Computed values

DFT-PBEsol run on orthorhombic Pb2SnS2Se in Imm2, +3% biaxial strain in the (001) plane finished: cell length a = 4.298 Å, lattice parameter b = 6.102 Å, lattice parameter c = 12.28 Å, crystallographic density D_x = 6.975 g/cm³, mean distance to the closest neighbouring atom = 2.932 Å, d_min(S–first shell) = 2.889 Å
MACE-MPA-0 (machine-learned potential) run on tetragonal Pb3ZrHf2O9 in P4/mmm finished: lowest optical phonon frequency at Γ (imaginary shown as negative) = -114.8 cm^-1
DFT (LDA) run on In5Ga3Te3Se5 in Cm, -3% uniaxial strain along [010], other dimensions held finished: average electron effective mass = 0.06 mₑ
DFT-r2SCAN run on monoclinic Al4PAsSb2 in Cm, +2% biaxial strain in the (100) plane finished: strain energy = 8.814 meV/atom, average in-plane normal stress (+ tensile, − compressive) = 2.700 GPa
HSE03 run on monoclinic GeSi3 in P21/m, at 4.5 GPa finished: calculated E_g^dir = 0.623 eV
HSE03 run on BN in P-6m2 finished: calculated E_g = 5.43 eV; vs measured: optical gap = 6.04 eV (deep-UV cryogenic micro-photoluminescence of the exciton)
DFT-PBEsol run on trigonal InAl2Sb3 in P3m1, at 1.5 GPa finished: volume per atom = 30.1 A^3/atom
DFT (LDA) run on orthorhombic SrPbTiSnO6 in Pmm2, +3% biaxial strain in the (001) plane, other dimensions held (remark: doubtful) finished: average electron effective mass = 0.77 mₑ
DFT (LDA) run on tetragonal yttrium nitride (YN) in P4/nmm (remark: doubtful: it includes the strain energy of another functional's geometry) finished: energy relative to the rock-salt phase = 501.1 meV/atom
DFT-PBE run on LaNbO4 in Cmmm finished: harmonic average of the effective mass of holes over crystal directions = 1.354 mₑ
PET-MAD-S 1.6 (machine-learned potential) run on wurtzite SiGe finished: enthalpy of formation = 0.03 eV/atom
HSEsol run on tetragonal lead titanate, +1.6% biaxial strain in the (001) plane finished: calculated E_g^dir = 3.093 eV
PBE+D3(BJ) run on InGaS2 in R3m, on the lattice of InGaSe2 finished: G_Hill = 11.12 GPa, isotropic Young's modulus in the Voigt–Reuss–Hill (VRH) scheme = 25.07 GPa, elastic tensor component C11 = 60.16 GPa, elastic tensor component C12 = 10.63 GPa, elastic tensor component C13 = 0.95 GPa
PBE+D2 run on CuO in P42/mmc finished: DOS near E_F (about ±0.2 eV) = 0.551 states/eV per atom, mean Fermi velocity ⟨v_F⟩ = 3.006 10⁵ m/s
optB88-vdW run on orthorhombic thorium diselenide (ThSe2) in Pnma finished: volume per atom = 25.9 A^3/atom; vs measured: volume = 25.41 Å³/atom (diffraction)
rev-vdW-DF2 run on orthorhombic PbSnS2 in Pmc21 finished: crystallographic density D_x = 6.372 g/cm³, mean distance to the closest neighbouring atom = 2.675 Å, cell length a = 4.109 Å, lattice parameter b = 4.281 Å, lattice parameter c = 11.56 Å, closest interatomic contact involving lead = 2.823 Å; vs measured: PbSnS2 (teallite, Pnma): density = 6.5 g/cm³ (298 K, X-ray cell volume)
DFT-PBEsol run on orthorhombic PdAuSn4Sb4 in C222, -1.2% uniaxial strain along [010] finished: cell length a = 6.460 Å, lattice parameter b = 11.65 Å, lattice parameter c = 6.537 Å, crystallographic density D_x = 8.542 g/cm³, mean distance to the closest neighbouring atom = 2.817 Å, d_min(Au–first shell) = 2.895 Å
MACE-MPA-0 (machine-learned potential) run on trigonal Cd2STe in P3m1, +4.5% biaxial strain in the (0001) plane finished: volume per atom = 33.1 A^3/atom
MACE-MPA-0 (machine-learned potential) run on CuPt-ordered InGaSb2 in R3m finished: volume per atom = 33.0 A^3/atom
DFT-PBEsol run on trigonal HfMo2N3 in P-3m1 finished: DOS near E_F (about ±0.4 eV) = 0.359 states/eV per atom
PBE+D3(BJ) run on Na2O in Pnma, +3% uniaxial strain along [100] (remark: doubtful: it includes the strain energy of another functional's geometry) finished: strain energy = 5.639 meV/atom
DFT-r2SCAN run on rhombohedral nickel orthotellurate (Ni3TeO6) in R3 finished: maximum site-projected spin moment = 1.680 μB; vs measured: ordered moment = 2.03 μB (for Ni, neutron powder diffraction)
r2SCAN+rVV10 run on monoclinic SnSi5 in P21/m, -1% biaxial strain in the (001) plane finished: volume per atom = 21.8 A^3/atom
PET-OMat-S (machine-learned potential) run on rhombohedral PtAl in R-3m finished: bulk elastic modulus = 163 GPa
SevenNet-l3i5 (machine-learned potential) run on hexagonal LiRh in P-6m2, -1% biaxial strain in the (0001) plane finished: lowest optical phonon frequency at Γ (imaginary shown as negative) = 124.2 cm^-1
BLYP run on ScN in P63mc, on the lattice of InN (remark: without LO-TO splitting) finished: highest phonon wavenumber at q = 0 (without LO–TO splitting) = 489 cm^-1; vs measured: ScN (Fm-3m): highest zone-centre phonon = 340.7 cm⁻¹ (film, spectroscopic ellipsometry)
HSEsol run on tetragonal ZnCdSnO3 in P4mm finished: calculated E_g = 0.58 eV
PBE+D3(BJ) run on 3R-tungsten disulfide in R3m finished: bulk elastic modulus = 66 GPa; vs measured: WS2 (P63/mmc): bulk modulus = 61 GPa
WC run on hexagonal HfTa3N4 in P-6m2 finished: DOS near E_F (about ±0.2 eV) = 0.195 states/eV per atom
DFT (LDA) run on cubic silicon nitride (Si3N4) in I-43d, on the lattice of Ge3N4 finished: calculated E_g = 3.46 eV; vs measured: unstrained Si3N4 (amorphous): band gap = 5.0 eV (298 K)
DFT (LDA) run on orthorhombic Sr2CaTi3O9 in Cmmm, +1% uniaxial strain along [010] finished: cell length a = 5.422 Å, lattice parameter b = 16.46 Å, lattice parameter c = 3.837 Å, crystallographic density D_x = 4.875 g/cm³, mean distance to the closest neighbouring atom = 2.081 Å, d_min(Ca–first shell) = 2.707 Å
GLLB-SC run on trigonal Al2PAs in P3m1, +2.4% shear strain between [0001] and [1-100] finished: calculated E_g^dir = 3.227 eV